Within r2SCAN meta-GGA, monoclinic Sc4Ni2In3Si (P2/m, No. 10) is found to have a formation energy of -0.63 eV/atom.

orthorhombic MnIn2Te3Se (Pmm2, No. 25) was studied in r²SCAN+rVV10, where its gain of a spin spiral over the lowest collinear order equals 4.4 meV per magnetic atom, its twist of the spin spiral equals 236 ° per nm and its period of the spin spiral equals 15 Å.

monoclinic Ge2Si3Se5 (P21, No. 4) was studied in r²SCAN+rVV10, where its net magnetic moment equals 0.00 μB/atom.

Within r²SCAN+rVV10, monoclinic GeMoSe5 (P21, No. 4) is found to have a density of 5.13 g/cm³, an energy above competing phases of 46 meV/atom and a cohesive energy of 3.77 eV/atom.

Within DFT (PBEsol), the (010) face of orthorhombic MoMn2C (Cmcm, No. 63) (NSP calculation) is found to have a work function of 5.04 eV.

orthorhombic Ti2TaC3 (Pnma, No. 62) was studied in r2SCAN meta-GGA, where its bulk modulus equals 291 GPa.

Within r2SCAN meta-GGA, monoclinic TaNbO4 (P21, No. 4) is found to have a net magnetic moment of 0.00 μB/atom.

Within r2SCAN meta-GGA, monoclinic Zn3GaN3 (P2/m, No. 10) is found to have a net magnetic moment of 0.00 μB/atom.

Within PET-MAD, harmonic, on a structure that the potential relaxed and DFT didn't, monoclinic Mo5Si2 (C2/c, No. 15) is found to have a lowest optical phonon at Γ (negative if imaginary) by a learned potential of 28 cm⁻¹, a highest phonon at Γ without the LO shift by a learned potential of 458 cm⁻¹, a lowest phonon among the waves that double the cell (negative if imaginary) by a learned potential of 14 cm⁻¹, a most imaginary phonon (negative, or 0 if there is none) by a learned potential of 0 cm⁻¹, a top of the phonon spectrum by a learned potential of 458 cm⁻¹ and a mean phonon frequency by a learned potential of 225 cm⁻¹.

Within r2SCAN meta-GGA, Ag3PdGaO4 (P-3m1) is found to have a largest atomic moment of 0.37 μB, a magnetisation of 0.00 T, a size of the spin polarisation at Fermi level of 0.00 % and a lead of parallel spins over the best other order of -6 meV per magnetic atom.

Within r²SCAN+U+rVV10, Pb3TiO4 (P4/ncc) is found to have a net magnetic moment of 0.00 μB/atom.

Ni2Ga2O5 (P21/m) was studied in r²SCAN+U, where its volume equals 9.9 Å³/atom.

Within r2SCAN meta-GGA, hexagonal Ce2ReOs3 (P63/mmc, No. 194) is found to have a volume of 18.3 Å³/atom.

trigonal NiHfTe4 (P-3m1, No. 164) was studied in r²SCAN+rVV10, where its density equals 7.78 g/cm³, its energy above competing phases equals 31 meV/atom, its cohesive energy equals 4.18 eV/atom and its states at Fermi level equals 0.34 per eV per atom.

rhombohedral AlBPN (R3m, No. 160) was studied in r2SCAN meta-GGA, where its bulk modulus equals 176 GPa.

In the lab, La2CuO4 (Cmce) shows a volume of 13.58 Å³/atom (diffraction). T-lanthanum cuprate (I4/mmm, No. 139) was studied in r²SCAN+U, where its volume equals 13.5 Å³/atom.

Within r2SCAN meta-GGA, monoclinic Si3B4 (P2/m, No. 10) is found to have a computed band gap of 0.53 eV.

Within r2SCAN meta-GGA, Be2SnF8 (Pbam) is found to have a bulk modulus of 23 GPa.

NiScAlS4 (Pnma) was studied in r²SCAN+rVV10, where its formation energy equals -1.37 eV/atom.

triclinic Mg2Ta2O5 (P-1, No. 2) was studied in r2SCAN meta-GGA, where its formation energy equals -2.76 eV/atom.

trigonal LiBe2AlO4 (P3m1, No. 156) was studied in r2SCAN meta-GGA, where its net magnetic moment equals 0.00 μB/atom.

CaGa2WTe6 (P-31m) was studied in r2SCAN meta-GGA, where its largest atomic moment equals 1.08 μB, its magnetisation equals 0.00 T, its size of the spin polarisation at Fermi level equals 0.00 % and its lead of parallel spins over the best other order equals -57 meV per magnetic atom.

tetragonal HfTaNb2S2 (P4mm, No. 99) was studied in MS2, where its net magnetic moment equals 0.00 μB/atom.

monoclinic La2FeVO6 (P21/c, No. 14) was studied in r²SCAN+U, where its computed band gap equals 0.91 eV.